Crystal & Symmetry & experiment & Functional & Remark & Result \\
\hline
Sr$_{2}$CrF$_{6}$ & P4$_{2}$/mnm, #136 & - & r2SCAN+U & - & gap slope with pressure -15.1 meV/GPa; theoretical gap slope with log volume 1.02 eV; theoretical least direct gap slope with log volume 1.02 eV; log moment slope with log volume 0.01; hydrostatic bulk modulus 67.2 GPa \\
CrVO4-type iron phosphate & - & bulk modulus = 104 GPa (high-pressure neutron powder diffraction) & r2SCAN+U & - & gap slope with pressure 0.1 meV/GPa; theoretical gap slope with log volume -0.01 eV; theoretical least direct gap slope with log volume -0.01 eV; log moment slope with log volume 0.07; hydrostatic bulk modulus 104 GPa \\
Ba$_{2}$GeO$_{4}$ (barium orthogermanate) & P2$_{1}$/m, #11 & - & r2SCAN & - & gap slope with pressure 117 meV/GPa; theoretical gap slope with log volume -5.53 eV; theoretical least direct gap slope with log volume -5.58 eV; hydrostatic bulk modulus 47.1 GPa \\
Sr2TeS & P4/mmm & - & r2SCAN+rVV10 & - & gap slope with pressure -59.0 meV/GPa; theoretical gap slope with log volume 2.53 eV; theoretical least direct gap slope with log volume 2.53 eV; hydrostatic bulk modulus 42.9 GPa \\
Ti(CO$_{3}$)$_{2}$ (titanium(IV) carbonate) & P2$_{1}$/c, #14 & - & r2SCAN & - & gap slope with pressure 52.5 meV/GPa; theoretical gap slope with log volume -1.10 eV; theoretical least direct gap slope with log volume -2.13 eV; hydrostatic bulk modulus 20.9 GPa \\
Ag$_{2}$SiS$_{3}$ & P2$_{1}$/c, #14 & - & r2SCAN & - & gap slope with pressure 20.3 meV/GPa; theoretical gap slope with log volume -0.84 eV; theoretical least direct gap slope with log volume -0.78 eV; hydrostatic bulk modulus 41.2 GPa \\
Cs$_{2}$Ce$_{2}$S$_{5}$ & Cmce, #64 & - & r2SCAN+rVV10 & - & gap slope with pressure 1.1 meV/GPa; theoretical gap slope with log volume -0.05 eV; theoretical least direct gap slope with log volume -0.08 eV; hydrostatic bulk modulus 43.4 GPa \\
C$_{8}$H$_{10}$Cl$_{2}$N$_{6}$Zn & C2/c, #15 & - & r2SCAN+rVV10 & - & gap slope with pressure -158 meV/GPa; theoretical gap slope with log volume 2.01 eV; theoretical least direct gap slope with log volume 1.73 eV; hydrostatic bulk modulus 12.7 GPa \\
ZrNbO$_{4}$ & C2/m, #12 & - & r2SCAN & - & gap slope with pressure -8.0 meV/GPa; theoretical gap slope with log volume 1.45 eV; theoretical least direct gap slope with log volume 0.79 eV; hydrostatic bulk modulus 182 GPa \\
Sr$_{3}$CdPtO$_{6}$ & R$\bar{3}$c, #167 & - & r2SCAN & - & gap slope with pressure 39.9 meV/GPa; theoretical gap slope with log volume -4.60 eV; theoretical least direct gap slope with log volume -4.79 eV; hydrostatic bulk modulus 115 GPa \\
MoTe$_{2}$ (molybdenum ditelluride) & Cmce, #64 & MoTe2 (P63/mmc): bulk modulus = 39.4 GPa (by x-ray diffraction under pressure, on a powder) & r2SCAN+rVV10 & - & gap slope with pressure -108 meV/GPa; theoretical gap slope with log volume 3.18 eV; theoretical least direct gap slope with log volume -0.44 eV; hydrostatic bulk modulus 29.4 GPa \\
SrCoZr$_{2}$N$_{4}$ & Cmcm, #63 & - & r2SCAN & - & gap slope with pressure -9.5 meV/GPa; theoretical gap slope with log volume 1.62 eV; theoretical least direct gap slope with log volume 1.42 eV; log moment slope with log volume 0.63; hydrostatic bulk modulus 170 GPa \\
Cu$_{6}$TaVTe$_{8}$ & P$\bar{4}$m2, #115 & - & r2SCAN+rVV10 & - & gap slope with pressure -10.1 meV/GPa; theoretical gap slope with log volume 0.38 eV; hydrostatic bulk modulus 37.7 GPa \\
Dy3CuSnS7 & P63 & - & r2SCAN & 4f levels left out & gap slope with pressure 27.7 meV/GPa; theoretical gap slope with log volume -1.80 eV; theoretical least direct gap slope with log volume -1.81 eV; hydrostatic bulk modulus 65.1 GPa \\
NiSnO$_{3}$ (nickel stannate) & R$\bar{3}$, #148 & - & r2SCAN+U & - & gap slope with pressure 15.4 meV/GPa; theoretical gap slope with log volume -2.79 eV; theoretical least direct gap slope with log volume -2.56 eV; log moment slope with log volume 0.00; hydrostatic bulk modulus 181 GPa \\
Ba$_{3}$Si$_{2}$P$_{4}$ & C2/c, #15 & - & r2SCAN+rVV10 & - & gap slope with pressure -72.9 meV/GPa; theoretical gap slope with log volume 3.25 eV; theoretical least direct gap slope with log volume 3.14 eV; hydrostatic bulk modulus 44.6 GPa \\